[PBE] InGaNAs (P3m1): near-Fermi-level density of states (DOS, window half-width ≈ 0.2 eV) = 0.114 states/eV per atom
[optB88-vdW] gallium niobium sulfide GaNbS4 (R-3m): near-Fermi-level density of states (DOS, window half-width ≈ 0.2 eV) = 0.350 states/eV per atom
[PBE] CoCuIn (P3m1), -0.5% biaxial strain in the (0001) plane: near-Fermi-level density of states (DOS, window half-width ≈ 0.2 eV) = 0.735 states/eV per atom
[PBEsol] ZnPbPSb (Pmm2), lattice fixed to that of ZnSnPSb: near-Fermi-level density of states (DOS, window half-width ≈ 0.2 eV) = 0.147 states/eV per atom
[PBE+D3(BJ)] yttrium molybdenum selenide YMoSe3 (P3m1), -0.75% uniaxial deformation along [11-20]: near-Fermi-level density of states (DOS, window half-width ≈ 0.2 eV) = 0.473 states/eV per atom, spin polarization P close to the Fermi level = 2.14 %, maximum atom-resolved spin moment = 1.056 μ_B, E(ε) − E(0) = 0.163 meV atom⁻¹, uniaxial stress σ (positive in tension) = -0.338 GPa
[PBE] GeTi (Pm-3m): near-Fermi-level density of states (DOS, window half-width ≈ 0.2 eV) = 1.561 states/eV per atom, average Fermi velocity = 2.611 10⁵ m/s
[PBE+D3] B2 MgAg, P = 8 GPa: near-Fermi-level density of states (DOS, window half-width ≈ 0.2 eV) = 0.261 states/eV per atom, average Fermi velocity = 13.82 10⁵ m/s
[PBE+D3(BJ)] Hf2TiSe6 (R-3), +2.4% uniaxial strain along [11-20] (remark: doubtful): near-Fermi-level density of states (DOS, window half-width ≈ 0.2 eV) = 0.125 states/eV per atom
[PBEsol] iron selenide FeSe (P6_3/mmc), -1.5% uniaxial deformation along [1-100]: near-Fermi-level density of states (DOS, window half-width ≈ 0.2 eV) = 1.046 states/eV per atom, average Fermi velocity = 2.677 10⁵ m/s, spin polarization P close to the Fermi level = -36.76 %, maximum atom-resolved spin moment = 1.725 μ_B, E(ε) − E(0) = 1.113 meV atom⁻¹, uniaxial stress σ (positive in tension) = -1.632 GPa
[PBEsol] LaFeO3 (R-3c), started as R-3c: near-Fermi-level density of states (DOS, window half-width ≈ 0.2 eV) = 0.490 states/eV per atom, spin polarization P close to the Fermi level = -64.12 %, maximum atom-resolved spin moment = 2.532 μ_B [experiment: LaFeO3 (orthorhombic perovskite, Pnma): ordered moment = 4.6 μB (for Fe)]
[r2SCAN] Au-Ni-Pd-Sn compound AuNiPdSn (P3m1) (remark: doubtful): near-Fermi-level density of states (DOS, window half-width ≈ 0.2 eV) = 0.514 states/eV per atom
[PBEsol] gold nickel oxide AuNiO2 (P6_3/mmc), +1.5% uniaxial deformation along [1-100]: near-Fermi-level density of states (DOS, window half-width ≈ 0.2 eV) = 0.529 states/eV per atom, spin polarization P close to the Fermi level = 58.75 %, maximum atom-resolved spin moment = 0.652 μ_B, E(ε) − E(0) = 0.728 meV atom⁻¹, uniaxial stress σ (positive in tension) = 1.726 GPa